{"compound": "Sr4Zr3TiO12 (strontium zirconium titanium oxide)", "space_group": "P4/mmm", "system": "at 2 GPa", "method": "PET-OMAD-S (machine-learned potential)", "mean atomic volume [A^3/atom]": 13}
{"compound": "MgS", "space_group": "F-43m", "expt.": "MgS (Fm-3m): volume 17.61 Å³/atom (diffraction)", "method": "PET-OMAD-S (machine-learned potential)", "mean atomic volume [A^3/atom]": 23}
{"compound": "Cd2Zn2S2SeTe", "space_group": "Ama2", "method": "GAM", "mean atomic volume [A^3/atom]": 27}
{"compound": "ZrRu5Si4 (zirconium ruthenium silicide)", "space_group": "P4/mmm", "method": "r2SCAN meta-GGA", "mean atomic volume [A^3/atom]": 13}
{"compound": "HfZrV6Ge4 (hafnium zirconium vanadium germanide)", "space_group": "Amm2", "method": "MACE-MPA-0 (machine-learned potential)", "mean atomic volume [A^3/atom]": 16}
{"compound": "Ba3SrPb2O6 (barium strontium lead oxide)", "space_group": "P-3m1", "method": "DFT (PBEsol)", "mean atomic volume [A^3/atom]": 20}
{"compound": "MnCd4Se4Te", "space_group": "I-4", "method": "DFT (PBEsol)", "mean atomic volume [A^3/atom]": 28}
{"compound": "Pb5SSe2Te2", "space_group": "R3m", "method": "r2SCAN meta-GGA", "mean atomic volume [A^3/atom]": 31}